DFT results

rhombohedral AlGaO3 [R3c], (11-20)-oriented surface, d_slab = 4.9 Å / PBE+D3(BJ) (remark: doubtful: it includes the strain energy of another functional's geometry) / E_surf 2.1 J m-2
rhombohedral CoFe [R-3m], (11-20)-oriented surface, d_slab = 3.8 Å / DFT-PBE / mean nearest-neighbour distance 2.370 Å / vertical distance between the film's topmost and bottommost nuclei 2.412 Å / min. internuclear distance 2.246 Å
orthorhombic SiTi [Cmmm], neutral titanium vacancy defect, Ti-rich limit, 32-atom supercell / WC (remark: doubtful: it includes the strain energy of another functional's geometry) / E_f 1.8 eV
monoclinic MoReS6W [Cm] / r²SCAN+D3(BJ) / theoretical Eg 0.0 eV
LiMnS2 [R-3m], (11-20) surface, 5.3 Å film / DFT-PBE (remark: not the ground state) / E_surf 0.6 J m-2
Ge4STe3 [Pm] / rVV10 / volumetric mass density 5.231 g/cm³ / mean nearest-neighbour distance 2.740 Å / unit cell dimension a 4.417 Å / lattice constant b 4.179 Å / unit-cell parameter c 12.18 Å / β (conventional cell) 94.85 °
monoclinic S2Se2SnZr [Pm], 2D sheet, 1 ML / PBE+D3(BJ) / mean nearest-neighbour distance 2.581 Å / height difference Δz between the highest and lowest atoms 3.134 Å / unit cell dimension a 3.670 Å / lattice constant b 6.578 Å
trigonal Al2K2O7Sb2 [P-3m1], silicon atom occupying an antimony lattice site, 1 out of 4 / DFT-PBE / net magnetic moment of the simulation cell (spin only) 1 μ_B / largest single-site spin moment (m_max) 0.087 μ_B
CdHgSe2 [P3m1], (11-20) surface, 8.7 Å film / DFT-PBEsol / electron affinity 4.5 eV
Pt4Ru, film, in (001) orientation,, thickness ≈ 14 Å, indexed as {110} in the underlying cubic cell, Ni substituted for the outermost Pt / DFT-PBE / near-Fermi-level density of states (DOS, window half-width ≈ 0.2 eV) 1.329 states/eV per atom
orthorhombic MoTa [Cmmm], (100)-oriented surface, d_slab = 11.2 Å / DFT-PBEsol / E_surf 3.6 J m-2
tetragonal Al4CuRu [I422], neutral copper on the ruthenium site, 24-atom cell, chemical potentials of the pure elements / PET-OMat-S (machine-learned potential) / E_f 1.4 eV
tetragonal As2Co2Sr [I4/mmm], (101)-oriented surface, d_slab = 7.5 Å / DFT-PBE / magnetic moment per atom 0.0 μB/atom
tetragonal LiO2Ti [I4_1/amd], (100)-oriented surface, d_slab = 10.2 Å / DFT-PBE / mean nearest-neighbour distance 1.995 Å / vertical distance between the film's topmost and bottommost nuclei 8.458 Å / min. internuclear distance 1.895 Å
tetragonal Nb3Sb [P4_2/mmc], ε_biaxial = -2.4%, strain plane (001) / DFT (LDA) / near-Fermi-level density of states (DOS, window half-width ≈ 0.4 eV) 0.553 states/eV per atom
rhombohedral Mg2SSe [R-3m], (11-20)-oriented surface, d_slab = 5.6 Å / DFT-PBEsol / electron affinity 4.2 eV
trigonal BeO2Zn [P3m1], (11-20)-oriented surface, d_slab = 7.4 Å / DFT-HSE06 / electron affinity 3.0 eV
tetragonal CdO2Zn [P-4m2], aluminum atom occupying a zinc lattice site, 1 out of 8 / DFT-PBEsol / unit cell dimension a 3.334 Å / unit-cell parameter c 4.918 Å / avg. dopant–NN distance (4 neighbors) 1.800 Å / volume change per atom -0.668 %
trigonal Ge3N4 [P31c], aluminum atom occupying a germanium lattice site (site 2 of 2), 1 out of 12 / DFT-PBEsol / unit cell dimension a 8.255 Å / unit-cell parameter c 5.934 Å / avg. dopant–NN distance (4 neighbors) 1.855 Å / volume change per atom 0.323 %
rock-salt LuSe [Fm-3m], (110) surface, 15.9 Å film / PBE+D4 / near-Fermi-level density of states (DOS, window half-width ≈ 0.2 eV) 0.608 states/eV per atom
SnSc2Te4 [R-3m], neutral Sc-on-Sn antisite, 28-atom cell, from the pure elements / MACE-MPA-0 (machine-learned potential) (remark: doubtful: it includes the strain energy of another functional's geometry) / E_f -1.6 eV
L12 Cu3Au [Pm-3m], (111) surface, 6.6 Å film / DFT-r2SCAN (remark: doubtful: it includes the strain energy of another functional's geometry) / E_surf 1.3 J m-2
Sc2InGaSi4O14 [C2] / DFT-PBEsol / volumetric mass density 4.062 g/cm³ / mean nearest-neighbour distance 1.712 Å / unit cell dimension a 10.17 Å / lattice constant b 8.445 Å / unit-cell parameter c 6.457 Å / β (conventional cell) 115.8 °
monoclinic As3Ga2In3N2 [Cm] / DFT-PBE / volumetric mass density 5.818 g/cm³ / mean nearest-neighbour distance 2.238 Å / unit cell dimension a 20.43 Å / lattice constant b 3.887 Å / unit-cell parameter c 5.491 Å / β (conventional cell) 105.3 °
rhombohedral CoMn2NiSb2 [R3m], bismuth atom occupying an antimony lattice site (next to 3 Co and 1 Ni), 1 out of 8 / DFT (LDA) (remark: doubtful: it includes the strain energy of another functional's geometry) / ΔE_sub 1.0 eV
trigonal NbSe2Te2W [P3m1], neutral selenium on the tellurium site (next to 3 W), 24-site supercell / rev-vdW-DF2 / near-Fermi-level density of states (DOS, window half-width ≈ 0.4 eV) 0.458 states/eV per atom
tetragonal AlO4P [I-4], neutral aluminum on the phosphorus site, biaxially strained by -1% in the (001) plane, supercell of 30 atoms, pure-element chemical potentials / DFT-r2SCAN (remark: doubtful: it includes the strain energy of another functional's geometry) / E_f 4.6 eV
tetragonal O2Te [P4_32_12] / HSE06@PBE / theoretical largest spacing between adjacent energy levels near the Fermi level 3.907 eV / theoretical energy of the lowest unoccupied state relative to the highest occupied state 3.907 eV; vs lab value: band gap = 3.58 eV (powder, 295 K, diffuse reflectance)
monoclinic AgAuPd4Sn4 [Pm] / revTPSS / E_f -0.4 eV atom⁻¹
hexagonal BiCu [P6_3/mmc], antimony atom occupying a bismuth lattice site, 1 out of 16 / DFT-PBEsol / ΔE_sub -0.2 eV
tetragonal As3GaIn2 [I-4m2], (100)-oriented surface, d_slab = 4.2 Å / PET-MAD-S 1.6 (machine-learned potential) / E_surf 0.5 J m-2
MoSeTe [P-3m1], sheet, 2 layers / DFT (LDA) / theoretical minimum direct band gap 1.241 eV